{"formula": "CoIr₃Sb₄S₄", "sg": "R3", "xc": "hybrid DFT (HSE06)", "atomic volume [Å3/atom]": 17.9}
{"formula": "HgSc₂Se₄", "sg": "P4̄2m", "xc": "B1WC", "theoretical E_g (direct) [eV]": 2.180}
{"formula": "HfV₂C₂", "sg": "Immm", "xc": "hybrid DFT (HSE06)", "Debye temperature from elastic constants [K]": 627.2}
{"formula": "Li₂ZnGeS₄", "sg": "I4̄2m", "xc": "DFT-PBEsol", "atomic volume [Å3/atom]": 19.4, "measured": "Li2ZnGeS4 (Pc): volume = 19.84 Å³/atom (296 K, diffraction)"}
{"formula": "K₂AlInTe₄", "sg": "I4̄2m", "xc": "SevenNet-0 (machine-learned potential)", "lowest Γ-point phonon frequency excluding acoustic modes (imaginary reported as negative) [cm^-1]": 43.31}
{"formula": "1T-SiTe2", "sg": "P-3m1", "case": "+1% uniaxial strain along [11-20]", "xc": "BEEF-vdW", "remark": "doubtful", "mean density of states in a window of roughly ±0.2 eV centred on E_F [states/eV per atom]": 0.466}
{"formula": "AgCu₂AsTe₄", "sg": "I4̄2m", "xc": "hybrid DFT (HSE06)", "lowest Γ-point phonon frequency excluding acoustic modes (imaginary reported as negative) [cm^-1]": 31.67}
{"formula": "RhCu₃Al₄", "sg": "P4/mmm", "xc": "optB86b-vdW", "formation energy [eV per atom]": -0.40}
{"formula": "RuSi", "sg": "Pnma", "xc": "DFT-PBEsol", "atomic volume [Å3/atom]": 13.3}
{"formula": "ZnIn₂SnO₆", "sg": "R3̄", "xc": "DFT-PBEsol", "elastic modulus C13 [GPa]": 77.00, "elastic modulus C33 [GPa]": 189.5, "elastic modulus C44 [GPa]": 51.01, "ν_H": 0.316, "longitudinal acoustic velocity (polycrystalline average) [km s⁻¹]": 5.575, "transverse wave speed c_T in a polycrystalline solid [km s⁻¹]": 2.894}
{"formula": "AlAsTe₂", "sg": "R3m", "case": "cell parameters taken from TlAsTe₂", "xc": "DFT-PBEsol", "mean density of states in a window of roughly ±0.2 eV centred on E_F [states/eV per atom]": 0.205, "average Fermi velocity [10⁵ m/s]": 4.874}
{"formula": "AgAl₃As₂Te₂", "sg": "P4̄m2", "case": "-0.8% isotropic strain within the (100) plane", "xc": "DFT (r2SCAN)", "atomic volume [Å3/atom]": 26.3}
{"formula": "MnGaSi", "sg": "I4/mmm", "xc": "DFT-PBEsol", "lowest Γ-point phonon frequency excluding acoustic modes (imaginary reported as negative) [cm^-1]": 83.02}
{"formula": "Sc6As3Te2Se", "sg": "C2/m", "xc": "PET-MAD-S 1.6 (machine-learned potential)", "transverse wave speed c_T in a polycrystalline solid [km s⁻¹]": 3.030, "Debye temperature from elastic constants [K]": 356.2}
{"formula": "BaCaS₂", "sg": "R3̄m", "case": "+1.6% isotropic strain within the (0001) plane", "xc": "DFT (r2SCAN)", "remark": "without LO-TO splitting", "highest phonon wavenumber at q = 0 (without LO–TO splitting) [cm^-1]": 242}
{"formula": "AgCuHgPbSe₄", "sg": "I4̄", "xc": "PET-OMAD-S (machine-learned potential)", "elastic modulus C44 [GPa]": 21.41, "ν_H": 0.380, "longitudinal acoustic velocity (polycrystalline average) [km s⁻¹]": 3.160, "transverse wave speed c_T in a polycrystalline solid [km s⁻¹]": 1.391, "Debye temperature from elastic constants [K]": 157.0}
{"formula": "ScAgTe₂", "sg": "R3m", "xc": "DFT (r2SCAN)", "formation energy [eV per atom]": -0.94}
{"formula": "Ba2AsPS6", "sg": "R3", "xc": "HSE06+D3(BJ)", "atomic volume [Å3/atom]": 24.9}
{"formula": "K₂MnH₅", "sg": "P4/mmm", "xc": "optB86b-vdW", "remark": "not the ground state", "magnetic moment [μB per atom]": 0.00}
{"formula": "Hg3SSe2", "sg": "Cmc21", "xc": "Stillinger-Weber (force field)", "modulus of rigidity (Hill average) [GPa]": 20.47, "aggregate Young's modulus Y (VRH) [GPa]": 54.82, "ν_H": 0.339, "longitudinal acoustic velocity (polycrystalline average) [km s⁻¹]": 3.222, "transverse wave speed c_T in a polycrystalline solid [km s⁻¹]": 1.591, "Debye temperature from elastic constants [K]": 177.1}
{"formula": "YNi₃Zn₂", "sg": "P6/mmm", "xc": "DFT (LDA)", "mean density of states in a window of roughly ±0.2 eV centred on E_F [states/eV per atom]": 0.480}
{"formula": "BaTiN2", "sg": "P4/nmm", "case": "on the lattice of BaHfN2", "xc": "sX-LDA", "theoretical band gap E_g [eV]": 1.61}
{"formula": "Ba₂GaAl₇", "sg": "P4̄m2", "xc": "SevenNet-0 (machine-learned potential)", "formation energy [eV per atom]": -0.29}
{"formula": "Ti₄GaPb", "sg": "P6̄m2", "xc": "hybrid DFT (HSE06)", "bulk elastic modulus [GPa]": 126}
{"formula": "RbBiO₂", "sg": "C2/c", "xc": "DFT-PBEsol", "atomic volume [Å3/atom]": 21.0}
{"formula": "Fe₂Pd₃Zn", "sg": "P4/mmm", "xc": "DFT (r2SCAN)", "magnetic moment [μB per atom]": 1.18}
{"formula": "RhPt₂Al₃", "sg": "P4/mmm", "xc": "hybrid DFT (HSE06)", "theoretical band gap E_g [eV]": 0.00}
{"formula": "InB₄Sb₅", "sg": "Imm2", "xc": "DFT (r2SCAN)", "theoretical band gap E_g [eV]": 0.00}
{"formula": "rhombohedral ScCuO₂", "case": "+1.5% isotropic strain within the (112̄0) plane", "xc": "DFT-PBEsol", "atomic volume [Å3/atom]": 12.8, "measured": "unstrained ScCuO2 (R-3m): volume = 12.75 Å³/atom (diffraction)"}
{"formula": "33R-SiC", "case": "+3% (0001) biaxial strain, out-of-plane dimension fixed", "xc": "PET-OMat-S (machine-learned potential)", "E_strain [meV per atom]": 31.48, "average in-plane normal stress (+ tensile, − compressive) [GPa]": 14.93}
{"formula": "BaNa₂Y", "sg": "P4/mmm", "case": "cell parameters taken from BaCa₂Y", "xc": "DFT-PBEsol", "theoretical band gap E_g [eV]": 0.00}
{"formula": "Ti2ZnGa3", "sg": "R-3m", "case": "on the lattice of Zr2ZnGa3", "xc": "PBEsol+DMFT", "maximum dynamically screened moment of a d shell in the paramagnetic state [Bohr magnetons]": 0.300, "maximum equal-time d-shell moment [Bohr magnetons]": 1.696, "quasiparticle mass enhancement": 1.300}